Computed values

- ZrHfO4 (P-4m2, no. 115): PBE minimum optical phonon frequency ω_min at the Γ point (imaginary modes negative) 54.33 cm⁻¹, average high-frequency dielectric constant 5.256, mean long-wavelength refractive index 2.293, refractive index difference ne − no -0.139
- Mg6SeTe5 (P3m1, no. 156), +5.4% [1-100]/[0001] shear strain: LAK calculated smallest direct gap 2.759 eV
- Re3Mn3Pt2 (Amm2): LDA (remark: doubtful: it includes the strain energy of another functional's geometry) ΔHf -0.2 eV atom⁻¹
- tetragonal TiCaO3 perovskite: r²SCAN volume 11 Å^3/atom [measured: volume = 11.76 Å³/atom (298 K, diffraction)]
- V2GeSn (P3m1, no. 156): r²SCAN ΔHf 0.3 eV atom⁻¹
- Nb3GeS4O (P-6m2): CHGNet 0.3.0 (machine-learned potential) volume 18 Å^3/atom
- MoC (P4/nmm), at 10 GPa: PBE volume 10 Å^3/atom
- NaO (Pm-3m, no. 221): MACE-MPA-0 (machine-learned potential) volume 12 Å^3/atom [measured: NaO (P-62m): volume = 12.40 Å³/atom (diffraction)]
- wurtzite-derived MgGeN2, ε_[001] = +1.5%, uniaxial: PBEsol volume 12 Å^3/atom
- Ge7Si (P3m1, no. 156), (0001)-plane biaxial strain: +1%: PBEsol unit cell dimension a 4.030 Å, lattice parameter c 13.03 Å, volumetric mass density 4.861 g/cm³, mean nearest-neighbour (NN) spacing 2.445 Å, minimum distance from Si to its nearest neighbors 2.401 Å, longest Si bond length in the first coordination shell 2.447 Å
- TaSnTiS6 (P3m1, no. 156): LDA density of states N(E) averaged over approximately EF ± 0.2 eV 0.283 states/eV per atom
- PdNi3Ge2Si2 (Pm): SCAN (remark: doubtful) density of states N(E) averaged over approximately EF ± 0.2 eV 0.281 states/eV per atom
- SnZnO2 (Pm, no. 6): PBE+D3(BJ) ΔHf -1.2 eV atom⁻¹
- WMoP2I2 (Pmc21), -1.5% biaxial strain in the (010) plane: rev-vdW-DF2 volume 22 Å^3/atom
- Bi6AlGa5 (Cm, no. 8): r²SCAN volume 32 Å^3/atom
- CsLaAsCl (R3m): PET-OMAD-S (machine-learned potential) minimum optical phonon frequency ω_min at the Γ point (imaginary modes negative) 48.31 cm⁻¹
- anhydrite (CaSO4) (Cmcm), -1.6% uniaxial strain along [100]: r²SCAN harmonic mean of the directional hole effective masses 3.276 mₑ, strain energy 1.757 meV/atom, σ_uniaxial (tensile > 0) -2.361 GPa
- SnS2 (Fd-3m, no. 227): HSE06@PBE calculated band-gap energy 2.0 eV [measured: SnS2 (hexagonal, P-3m1): band gap = 2.3 eV]
- rutile NbO2 (P42/mnm): r²SCAN volumetric mass density 5.874 g/cm³, mean nearest-neighbour (NN) spacing 2.005 Å, unit cell dimension a 4.942 Å, lattice parameter c 2.891 Å, min. NN distance for Nb 2.005 Å [measured: density = 5.9 g/cm³ (rutile type), a = 4.82, c = 2.98 Å (C4 (rutile type))]
- Al3P2As (Imm2, no. 44), ε_[001] = -0.75%, uniaxial: PET-OMat-S (machine-learned potential) strain energy 0.286 meV/atom, σ_uniaxial (tensile > 0) -0.573 GPa
- AlZnRe2Mo2 (Cm, no. 8), (100) in-plane biaxial strain of +3.6%, no out-of-plane cell relaxation: PBE calculated band-gap energy 0.0 eV
- TiGaAl (I41md), +3% uniaxial strain along [001], other dimensions held: PBEsol density of states N(E) averaged over approximately EF ± 0.4 eV 0.457 states/eV per atom, strain energy 8.469 meV/atom, σ_uniaxial (tensile > 0) 6.114 GPa
- VAsBr (P3m1, no. 156): PBE+D3(BJ) volume 19 Å^3/atom
- GeSi8C3 (Cm, no. 8): PBE unit cell dimension a 9.714 Å, b 3.409 Å, lattice parameter c 12.00 Å, volumetric mass density 2.823 g/cm³, mean nearest-neighbour (NN) spacing 1.960 Å, conventional unit cell angle β 99.30 °